{"compound": "NbSi2CGe2", "space_group": "P3m1", "method": "GGA-PBE", "mean atomic volume [Å³/atom]": 15.9}
{"compound": "LuOs3B2", "space_group": "P6/mmm", "system": "biaxial ε_∥ = +1.6%, (10-10) plane", "method": "GGA-PBE", "mean atomic volume [Å³/atom]": 13.5, "lab value": "unstrained LuOs3B2 (P6/mmm): volume 13.16 Å³/atom (diffraction)"}
{"compound": "Sb2Se8I", "space_group": "I422", "method": "GGA-PBE", "mean atomic volume [Å³/atom]": 30.3}
{"compound": "WMo5", "space_group": "P2/m", "system": "uniaxial [100] strain of -1%", "method": "EAM (force field)", "mean atomic volume [Å³/atom]": 15.7}
{"compound": "chalcopyrite copper gallium diselenide", "system": "uniaxial [110] strain of +1%", "method": "GGA-PBEsol", "mean atomic volume [Å³/atom]": 21.6, "lab value": "unstrained CuGaSe2 (I-42d): volume 21.76 Å³/atom (293 K, diffraction)"}
{"compound": "ZrMoO5", "space_group": "I4mm", "system": "8 GPa", "method": "SevenNet-l3i5 (machine-learned potential)", "mean atomic volume [Å³/atom]": 18.8}
{"compound": "TiV2NbO8", "space_group": "C2/m", "system": "+1% biaxial strain in the (010) plane", "method": "PET-OMat-S (machine-learned potential)", "mean atomic volume [Å³/atom]": 11.2}
{"compound": "CaH12O6Br2", "space_group": "P321", "system": "uniaxial [0001] strain of +1%", "method": "LAK", "mean atomic volume [Å³/atom]": 10.6, "lab value": "unstrained CaH12O6Br2 (P321): volume 11.04 Å³/atom (diffraction)"}
{"compound": "zincblende niobium nitride", "space_group": "F-43m", "method": "RPBE", "mean atomic volume [Å³/atom]": 13.7, "lab value": "NbN (Fm-3m): volume 10.47 Å³/atom (diffraction)"}
{"compound": "K2NaAlF6 (dipotassium sodium hexafluoroaluminate)", "space_group": "Fm-3m", "system": "biaxial ε_∥ = +1%, (110) plane", "method": "PBE+D3", "mean atomic volume [Å³/atom]": 14.1, "lab value": "unstrained K2NaAlF6 (Fm-3m): volume 13.36 Å³/atom (diffraction)"}
{"compound": "Zr2HfTaGe4", "space_group": "Pmmm", "system": "biaxial ε_∥ = -0.5%, (010) plane", "method": "GGA-PBE", "mean atomic volume [Å³/atom]": 18.5}
{"compound": "CV2", "space_group": "P-3m1", "method": "GGA-PBE", "mean atomic volume [Å³/atom]": 11.0, "lab value": "CV2 (Pbcn): volume 10.99 Å³/atom (diffraction)"}